{"formula": "orthorhombic AgSi₂P₃", "sg": "Imm2", "xc": "r2SCAN+rVV10", "E_f [eV per atom]": -0.1}
{"formula": "orthorhombic In₂GeS", "sg": "Pna2₁", "case": "temperature: 900, bands: hse06, carriers: holes, doping: 19", "xc": "r2SCAN's bands fitted to HSE06's (with spin-orbit coupling)", "electronic band gap used (HSE06 hybrid functional, spin-orbit effects included) [eV]": 0.71}
{"formula": "tetragonal AgCd₃", "sg": "I4/mmm", "xc": "r²SCAN", "Fermi velocity (RMS average) [10⁵ m/s]": 13.00, "unscreened plasma frequency along a [eV]": 8.67, "plasma frequency along the b axis [eV]": 8.67, "unscreened plasma frequency along c [eV]": 8.30}
{"formula": "trigonal ScBeB₂", "sg": "P3̄m1", "xc": "r²SCAN", "B0 [GPa]": 153}
{"formula": "CuAl3Se", "sg": "P-3m1", "xc": "r²SCAN", "cell volume per atom [Å^3/atom]": 19}
{"formula": "rhombohedral Sr₄ONH₂", "sg": "R3̄m", "xc": "r2SCAN+rVV10", "cell volume per atom [Å^3/atom]": 19}
{"formula": "Ni2Be2P", "sg": "P3m1", "case": "(10-10) surface, no spin", "xc": "r²SCAN", "E_surf [J/m²]": 2.0}
{"formula": "orthorhombic CdBe₃Se₄", "sg": "Pmn2₁", "xc": "HSE", "theoretical energy gap [eV]": 3.6}
{"formula": "tetragonal PdAgAu", "sg": "I4₁/amd", "case": "spin-orbit: if heavy", "xc": "Ziman's formula (on r2SCAN's electron-phonon coupling, with PBEsol's spin-orbit correction)", "relative increase in electron-phonon resistivity with temperature at 300 K in r²SCAN (spin-orbit correction included, if any) [% per K]": 0.350}
{"formula": "α-HgS", "xc": "r2SCAN+rVV10", "cell volume per atom [Å^3/atom]": 24, "expt.": "volume = 23.55 Å³/atom (diffraction)"}
{"formula": "CaHgO2", "sg": "C2/m", "xc": "r2SCAN+rVV10", "shear modulus G [GPa]": 21, "Young's modulus E [GPa]": 55}
{"formula": "tetragonal BiSF", "sg": "P4/nmm", "xc": "GGA-PBEsol", "cell volume per atom [Å^3/atom]": 18}